compound	space group	case	method	remark	electron affinity [eV]	measured
MgO	Fm-3m	(001) surface, 6.4 Å film	vdW-DF	-	1.61	MgO (Fm-3m): electron affinity 1 eV
(110) rock salt ScP surface	No. 225	3.7 Å thick	LDA	-	4.27	-
rutile HfO2	P42/mnm	(001) surface, 6.4 Å film	HSE06@PBE	-	1.82	HfO2 (phase not stated): electron affinity 2.7 eV
InGaSe2	P3m1	sheet, 2 layers	PBE+D3(BJ)	doubtful	4.67	-
Hf2TiS3Se3	Cm	sheet, 1 layer	r2SCAN+D3(BJ)	-	5.44	-
Bi2O2Te	-	(101)-oriented film, thickness: approx. 8 Å, indexing: ordered cell	PBEsol	-	3.22	-
(001) Al2SiO5 surface	No. 63	9.1 Å thick	HSE06@PBE	-	2.23	-
zinc-blende AlP	F-43m	(110) surface, 7.7 Å film	LDA	-	4.49	-
cubic CsO4Cl	F-43m	(110) surface, 8.6 Å film	PBE0@PBE	doubtful: the cell's symmetry or starting geometry may have kept it from a lower structure	1.06	-
α-GeSe	Pnma	sheet, 2 layers	rev-vdW-DF2	-	3.74	GeSe (Pnma): electron affinity 4.27 eV (ionisation energy less the band gap)
(010) In2AlPSb2 surface	No. 44	11.0 Å thick	PBEsol	-	4.27	-
(010) ordered Ge0.5Si0.5O2 surface	No. 18	7.0 Å thick	PBE	-	4.57	-
Sc2Te3	No. 166	nanosheet, layer count 2	LDA	-	5.12	-
1T-PtSe2	-	nanosheet, 1-layer	PBE	-	4.22	-
rhombohedral BiI3	R-3	sheet, 3 layers	PBEsol+D3	-	4.04	-
(11-20) Mg4S2SeTe surface	No. 156	8.4 Å thick	PBE	-	3.38	-
(11-20) CdHgZn2S4 surface	No. 156	4.0 Å thick	HSE06@PBE	-	3.61	-
NaLiSb2Se4	Cm	(010) surface, 8.6 Å film	PBEsol	-	4.55	-
(110) half-Heusler LiCdAs surface	-	8.9 Å thick	PBEsol	-	3.73	-
(110) zinc blende InAs surface	No. 216	13.1 Å thick	HSE06+D3(BJ)	-	4.16	electron affinity 4.9 eV (single crystal, (110) face, photoelectric threshold minus gap)
BeCdHgSe3	P3m1	(11-20) surface, 4.1 Å film	LDA	-	4.01	-
(100) In2O3 surface	No. 12	12.9 Å thick	PBE0+D3(BJ)	-	4.81	In2O3 (Ia-3): electron affinity 4.5 eV
(100) Ga2AlAs2Sb surface	No. 119	8.4 Å thick	PBEsol	-	4.06	-
(110) NaLiSiH6 surface	No. 216	10.0 Å thick	r2SCAN	-	2.62	-